With revPBE, we obtain for Ni$_{2}$CoRu (F-43m, no. 216) (constrained to the FeCoNi$_{2}$ lattice) a net moment of 0.92 μB/atom.

With WC, we obtain for a 2D sheet of VTaPtS$_{6}$ a net moment of 0.22 μB/atom.

Calculations on NiAu (R-3m) (-3% biaxial strain in the (0001) plane) with GGA-PBE yield a net moment of 0.20 μB/atom.

With GGA-PBE, we obtain for MoFeAs$_{2}$ (Pmn2$_{1}$, no. 31) ((100) plane strained biaxially by -1.5%) a net moment of 0.51 μB/atom.

Calculations on FeRuV$_{2}$ (P4/mmm, no. 123) ((100)-plane biaxial strain: +1.6%, cell clamped out of plane) with LAK (remark: doubtful) yield a net moment of 0.14 μB/atom.

With HSE03, we obtain for VZr$_{3}$O$_{8}$ (Pm-3m, no. 221) a net moment of 0.08 μB/atom.

With BLYP, we obtain for SnNiFe$_{5}$Ge (Amm2, no. 38) a net moment of 1.48 μB/atom.

With r²SCAN, we obtain for TiBiFe2O6 (R3) a net moment of 0.00 μB/atom.

With PBE+U, we obtain for RbNa2CoO3 (No. 59) a net moment of 0.00 μB/atom.

With GGA-PBE, we obtain for TiV2NbO8 (Pm) a net moment of 0.23 μB/atom.

Calculations on LaCeO3 (P3m1) with PBEsol+D3(BJ) yield a net moment of 0.20 μB/atom.

With GGA-PBE, we obtain for cubic perovskite SrFeO3 (Pm-3m) a net moment of 0.69 μB/atom. When it is measured, the saturation moment per atom is 0.7 μB (in a saturating field, 4 K, pulsed-field magnetization along [111]).